Crystal; Space group; Method; Bulk modulus K [GPa]; observed
KVO2; C2/m; r2SCAN+U; 119; -
Sc35GeN31; P4mm; r2SCAN meta-GGA; 177; -
Fe2C7O7S2; Pnma; r2SCAN+rVV10; 11; -
Er4BiSb3; Pm-3m; r2SCAN meta-GGA; 65; -
HfPd; Cmcm; r2SCAN meta-GGA; 159; -
CsZr2OTe2; P4/mmm; r2SCAN+rVV10; 49; -
TaNiB; Cmcm; r2SCAN meta-GGA; 273; -
Bi2Zr5O13; P-1; r2SCAN meta-GGA; 194; -
CuNi2(PO4)2; P21/c; r2SCAN+U+rVV10; 110; -
WCrCo2B2; Pmn21; r2SCAN meta-GGA; 290; -
Hg2(HF)(OH)2F2; P21; r2SCAN+rVV10; 45; -
BaBi4Ti4O15; Cc; r2SCAN meta-GGA; 93; -
Na2CaAu3As3; R-3c; r2SCAN meta-GGA; 53; -
Ti6Ru7Al; R-3; r2SCAN meta-GGA; 230; -
TaV2C2; R-3m; r2SCAN meta-GGA; 252; -
In3Ga8CmF36; P321; r2SCAN meta-GGA; 30; -
CaY6TcSi8O28; P1; r2SCAN meta-GGA; 112; -
NaLuF4; P3; r2SCAN meta-GGA; 91; -
Zr3SnO7; Pmmn; r2SCAN meta-GGA; 90; -
Mg3ZnSe4; P-43m; r2SCAN+rVV10; 54; -
double perovskite LiBa2IO6; -; r2SCAN meta-GGA; 87; -
Ce3Zr9C8N4; Pmm2; r2SCAN meta-GGA; 200; -
Ti35N36; P2/m; r2SCAN meta-GGA; 290; -
AgCu2PtO4; Pnnm; r2SCAN meta-GGA; 152; -
ordered Mg0.25Hg0.5Cd0.25Ge0.5Si0.5P2; P1; r2SCAN meta-GGA; 77; -
ilmenite-type MgGeO3; R-3; r2SCAN+rVV10; 192; bulk modulus 195 GPa (ilmenite)
Cu4V6WTcO24; P21/c; r2SCAN+U+rVV10; 139; -
RbTi4TaO2N4; P63/mmc; r2SCAN+rVV10; 230; -
Pr3Ni3Sb4; I-43d; r2SCAN meta-GGA; 80; -
Al2Si34C35O; Pmm2; r2SCAN meta-GGA; 223; -
P2O5; P41212; r2SCAN meta-GGA; 168; P2O5 (amorphous): bulk modulus 25.3 GPa
PdGa5Al3O14; R3; r2SCAN meta-GGA; 176; -